DFT results

compound & symmetry & system & experiment & functional & remark & result \\
\hline
cubic Nb$_{3}$Sn & - & platinum-for-tin substitution (PtSn), 1 in every 8 substituted & - & r2SCAN meta-GGA & - & substitutional energy -0.72 eV \\
Mg$_{3}$Cd$_{3}$STe$_{5}$ & P3m1 & gallium-for-cadmium substitution (GaCd) (next to 3 S and 1 Te), 1 in every 12 substituted & - & DFT (PBEsol) & doubtful: the moment doesn't fit the electron count, so bands are partly filled on this k-mesh & total spin moment per cell 0.556 μ_B; largest local magnetic moment (spin contribution) 0.117 μ_B \\
Ba2BiTaO6 & R-3 & Re substituting for Ta, 1 in 4 & - & r2SCAN meta-GGA & doubtful & largest local magnetic moment (spin contribution) 1.107 μ_B \\
Ba2In2O5 & C2/m & K substituting for Ba, 25% K & - & PBEsol+SOC & - & total spin moment per cell 0.999 μ_B; largest local magnetic moment (spin contribution) 0.422 μ_B; maximum absolute local orbital moment 0.001 μ_B \\
Ni$_{3}$N (11$\bar{2}$0) & P6$_{3}$22 & film 11.4 angstroms in thickness & - & GAM & - & N(E) within ~0.2 eV of E$_{F}$ 0.696 states/eV per atom \\
ZrSi$_{2}$O$_{6}$ (0 0 1) & C2/c & film 10.2 angstroms in thickness & - & DFT (PBEsol) & - & E$_{vac}$ − E$_{VBM}$ 6.67 eV \\
YTi$_{2}$Ga$_{2}$ & I4/mmm & - & - & HISS & - & N(E) within ~0.2 eV of E$_{F}$ 0.426 states/eV per atom; spin polarization near E$_{F}$ -13.03 %; largest local magnetic moment (spin contribution) 1.319 μ_B \\
AgCuS & Cmcm & neutral silver vacancy (VAg), 24-atom supercell, elemental reference states & - & PBEsol+D3(BJ) & doubtful: it includes the strain energy of another functional's geometry & formation energy 0.38 eV \\
BaCaAg2SeTeF2 & Imm2 & - & - & HSE12 & doubtful: it includes the strain energy of another functional's geometry & mixing energy relative to Ba$_{2}$Ag$_{2}$SeTeF$_{2}$ and Ca$_{2}$Ag$_{2}$SeTeF$_{2}$ in the P4mm structure 11.69 meV/atom \\
AgInSe2 & P3m1 & - & AgInSe2 (chalcopyrite, I-42d): density = 5.81 g/cm³ (X-ray) & r2SCAN meta-GGA & - & a 4.316 Å; unit cell dimension c 7.040 Å; ρ$_{calc}$ 5.566 g/cc; average distance from each atom to its closest neighbor 2.584 Å; separation of the closest pair of atoms 2.517 Å \\
Ta2Cr3Fe & R-3m & - & - & SevenNet-0 (machine-learned potential) & - & ΔE$_{f}$ -0.25 eV/atom \\
NaRhSe$_{2}$ (11$\bar{2}$0) & R$\bar{3}$m & film 9.4 angstroms in thickness & - & TM & - & E$_{vac}$ − E$_{F}$ 4.32 eV \\
L12 Ni$_{3}$Fe & Pm$\bar{3}$m & tantalum-for-iron substitution (TaFe), 1 in every 8 substituted & - & HSE06 hybrid DFT & doubtful: the cells may be in different spin or electronic states, so their differences needn't come from the stated change & N(E) within ~0.4 eV of E$_{F}$ 0.200 states/eV per atom; spin polarization near E$_{F}$ -2.19 %; total spin moment per cell 37.95 μ_B \\
CdO (1 1 0) & Pm$\bar{3}$n & film 8.8 angstroms in thickness & - & DFT-LDA & - & CBM depth below vacuum 5.16 eV \\
CaCu3O4 & Cmmm & S substituting for O, 25% S & - & r2SCAN meta-GGA & - & a 5.615 Å; b 11.58 Å; unit cell dimension c 3.614 Å; mean dopant–neighbour distance over the 3 closest atoms 2.203 Å; per-atom volume change ΔV/V$_{0}$ 21.82 % \\
Mg$_{2}$AuGa$_{2}$ & C2/m & lithium-for-gold substitution (LiAu), 1 in every 6 substituted & - & HSE06 hybrid DFT & - & N(E) within ~0.4 eV of E$_{F}$ 0.257 states/eV per atom \\
Ca$_{2}$MnBr$_{6}$ & C2/m & ultrathin sheet, 1-layer-thick film & - & HSE06 hybrid DFT & - & direction-averaged hole mass m$_{h}$ (harmonic mean) 1.054 m_0; largest local magnetic moment (spin contribution) 4.670 μ_B \\
NaAlAsO$_{4}$F & C2/c & - & - & DD-r2SCANH & - & calculated largest gap near E$_{F}$ 8.167 eV; calculated energy separation between the highest filled and lowest empty states 8.167 eV \\
FeRh$_{5}$Ga$_{4}$ (1 1 0) & P4/mmm & film 6.3 angstroms in thickness & - & r2SCAN meta-GGA & - & net spin moment 0.44 μB per atom \\
layered LiRhO$_{2}$ & R$\bar{3}$m & cadmium-for-lithium substitution (CdLi), 1 in every 13 substituted & - & WC & doubtful: it includes the strain energy of another functional's geometry & substitutional energy 4.02 eV \\
Ni$_{5}$Al$_{3}$ (1 0 0) & Pbam & film 4.9 angstroms in thickness & - & r2SCAN+rVV10 & - & E$_{vac}$ − E$_{F}$ 4.57 eV \\
Li2ZrO3 & Cmmm & (100) surface, 10.5 Å film & - & DFT-LDA & doubtful: it includes the strain energy of another functional's geometry & surface energy 1.17 J/m² \\
CrCoB (1 1 0) & Fmmm & film 7.1 angstroms in thickness & - & r2SCAN meta-GGA & doubtful & average distance from each atom to its closest neighbor 2.052 Å; distance between the top and bottom atomic planes of the slab 6.808 Å; separation of the closest pair of atoms 1.929 Å \\
Sr$_{5}$CaAs$_{4}$P$_{2}$ & Amm2 & - & - & DFT (PBEsol) & doubtful: the gap is so narrow that the bands may be crossed or inverted & calculated band-gap energy 0.03 eV \\
UCuSb$_{2}$ & P4/nmm & - & c = 9.64 Å & DFT (PBEsol) & - & a 4.294 Å; unit cell dimension c 9.299 Å; ρ$_{calc}$ 10.56 g/cc; average distance from each atom to its closest neighbor 2.867 Å; separation of the closest pair of atoms 2.658 Å \\
CrFe2Al & P4/mmm & - & - & DFT (PBEsol) & - & a 2.763 Å; unit cell dimension c 5.716 Å; ρ$_{calc}$ 7.254 g/cc; average distance from each atom to its closest neighbor 2.407 Å; separation of the closest pair of atoms 2.392 Å \\
ZrGe & Pnma & Al substituting for Ge, 1 in 16 & - & DFT-LDA & doubtful: it includes the strain energy of another functional's geometry & substitutional energy 0.47 eV \\
Ti$_{4}$AuInC$_{2}$ (11$\bar{2}$0) & P$\bar{6}$m2 & film 7.7 angstroms in thickness & - & WC & - & N(E) within ~0.2 eV of E$_{F}$ 0.728 states/eV per atom \\
ordered ZnSe$_{0.25}$Te$_{0.75}$ & P$\bar{4}$3m & phosphorus-for-selenium substitution (PSe), 1 in every 4 substituted & - & r2SCAN meta-GGA & doubtful & substitutional energy 1.65 eV \\
Y$_{2}$NiAs$_{2}$ & P6$_{3}$/mmc & - & - & PET-OMat-S (machine-learned potential) & - & lowest optical phonon frequency at Γ (imaginary shown as negative) 64.01 cm^-1 \\
TiNb$_{2}$Ge$_{6}$ (0 0 1) & C222 & film 13.5 angstroms in thickness & - & HISS & doubtful: it includes the strain energy of another functional's geometry & surface energy 2.26 J/m² \\
Cd$_{3}$Zn$_{4}$S$_{7}$ & Cm & neutral cadmium vacancy (VCd) (site 1 of 3), 28-atom supercell, elemental reference states & - & HSE06 hybrid DFT & doubtful: it includes the strain energy of another functional's geometry & formation energy 5.06 eV \\